1. wurtzite silicon carbide, at 6 GPa: MEAM (force field) volume per atom 10.1 Å3/atom; vs measured: SiC (P63mc) at ambient pressure: volume = 10.34 Å³/atom (diffraction)
2. M'-yttrium tantalate: LDA volume per atom 11.8 Å3/atom; vs measured: volume = 12.25 Å³/atom (diffraction)